Measurements on unstrained Ta2O5 (phase not stated) find a band gap of 3.9 eV. orthorhombic Ta2O5 [Cmmm] (+3% [100] uniaxial strain) was studied in r2SCAN, where its calculated energy gap equals 2.49 eV.
hexagonal TaCu [P63/mmc] was studied in PBE (remark: doubtful), where its DOS near EF (about ±0.2 eV) equals 0.443 states/eV per atom and its average Fermi velocity equals 3.426 10⁵ m/s.
Within PET-MAD-S 1.6 (machine-learned potential), monoclinic HfWO4 [Pc] is found to have a volume per atom of 10.9 Å3/atom.
monoclinic TiTaMo4 [P2/m] (-0.75% biaxial strain parallel to (001)) was studied in LDA, where its volume per atom equals 15.3 Å3/atom.
rhombohedral Mg2AsCl [R3m] (+1.5% biaxial strain parallel to (0001)) was studied in HSE06, where its calculated minimum direct energy gap equals 0.673 eV.
Within PBE, tetragonal SrSnTi2Se6 [P4/mmm] is found to have a calculated energy gap of 0.00 eV.
GeBiSbTe4 [P2] was studied in SevenNet-l3i5 (machine-learned potential), where its lowest optical-branch frequency at the BZ center (negative for an imaginary mode) equals -40.69 cm^-1.
Within MACE-MPA-0 (machine-learned potential), Ag3PO4 [P-43n] (remark: without LO-TO splitting) is found to have a highest optical phonon frequency at Γ of 905 cm^-1.
Within PBE, a sheet of Al2SeS is found to have a VBM depth below vacuum of 6.03 eV.
Within PBE0, monoclinic Sc3B4N7 [Cm] (P = 2 GPa) is found to have a calculated energy gap of 2.40 eV.
Within PBEsol, tetragonal Ti4H5 [P-42m] is found to have a DOS near EF (about ±0.2 eV) of 0.577 states/eV per atom.
Within PBE, rock salt TiN (-1% [001] uniaxial strain) is found to have a DOS near EF (about ±0.2 eV) of 0.420 states/eV per atom, an average Fermi velocity of 7.080 10⁵ m/s, a strain energy Es of 1.667 meV atom⁻¹ and a uniaxial normal stress (compression negative) of -5.461 GPa.
When Pt (Fm-3m) is measured, the bulk modulus is 278 GPa. Pt [Fm-3m] was studied in r2SCAN, where its bulk modulus K equals 272 GPa.
Within PET-OMat-S (machine-learned potential), orthorhombic NiPb2 [Pnnm] is found to have a bulk modulus K of 49 GPa.
cubic OsRhAl2 [Fm-3m] was studied in r2SCAN, where its volume per atom equals 13.3 Å3/atom.
Within PBEsol, SnIn [C2/m] (on the lattice of AgIn) is found to have a lowest optical-branch frequency at the BZ center (negative for an imaginary mode) of 79.11 cm^-1.
Within LDA, TiSiO4 [Cmmm] (+1.6% biaxial strain in the (010) plane) (remark: without LO-TO splitting) is found to have a highest optical phonon frequency at Γ of 849 cm^-1.
tetragonal Sr2HfNbO6 [P4/mmm] (P = 9 GPa) was studied in SCAN, where its DOS near EF (about ±0.2 eV) equals 0.210 states/eV per atom.
Within PBEsol, Ruddlesden-Popper Sr2ZrO4 (-4.5% biaxial strain parallel to (001)) (remark: doubtful) is found to have a conduction-band effective mass of 0.47 m_0.
Within LDA, tetragonal Mn3Fe3Zr2N2 [P-4m2] is found to have a volume per atom of 10.8 Å3/atom.
hexagonal ScMn6Ge6 [P6/mmm] was studied in r2SCAN, where its total magnetic moment per atom equals 0.97 μ_B/atom.
Within PBE, TaSi3C2Ge2 [P3m1] (at 4 GPa) is found to have a DOS near EF (about ±0.2 eV) of 0.238 states/eV per atom.
Mn3Ni3AsP2 [P-6] (+1.2% biaxial strain in the (0001) plane) was studied in PBEsol, where its unit-cell parameter a equals 5.954 angstrom, its lattice parameter c equals 3.380 angstrom, its density ρ equals 7.644 g/cc, its average distance from each atom to its closest neighbor equals 2.290 angstrom, its shortest As–neighbor distance in the first coordination shell equals 2.280 angstrom and its distance from As to its farthest first-shell neighbor equals 2.280 angstrom.
orthorhombic In3GaP4 [Cmmm] was studied in PBEsol (remark: without LO-TO splitting), where its highest optical phonon frequency at Γ equals 279 cm^-1.
Within vdW-DF-cx, tetragonal PdAs2 [I4/mmm] (+1.2% biaxial strain parallel to (001)) (remark: without LO-TO splitting) is found to have a highest optical phonon frequency at Γ of 170 cm^-1.
rhombohedral Lu4Y2O9 [R3] was studied in r2SCAN, where its direction-averaged hole mass mh (harmonic mean) equals 0.960 m_0.
rhombohedral GePb2C2 [R3m] was studied in vdW-DF, where its formation energy from the elements equals 1.09 eV per atom.
cubic Si3Sb4 [Fd-3m] was studied in PBE, where its DOS near EF (about ±0.4 eV) equals 0.598 states/eV per atom.
orthorhombic GeSi7 [Amm2] (P = 4.5 GPa) was studied in HSE06@PBE, where its calculated energy gap equals 0.97 eV.
Within PBEsol, tetragonal La3TiAl2O9 [P4/mmm] (+2% biaxial strain parallel to (001)) is found to have a total magnetic moment per atom of 0.04 μ_B/atom.
Within PBEsol, trigonal Cd3ZnSe4 [P3m1] (-1.5% biaxial strain parallel to (0001)) is found to have a direction-averaged hole mass mh (harmonic mean) of 0.169 m_0, a strain energy Es of 3.698 meV atom⁻¹ and a mean in-plane normal stress in the tension-positive convention of -1.352 GPa.
As measured, LiNO3 (trigonal, R-3c) has a formation enthalpy of -1.01 eV/atom. rhombohedral LiNO3 [R3m] was studied in PBEsol, where its formation energy from the elements equals -0.99 eV per atom.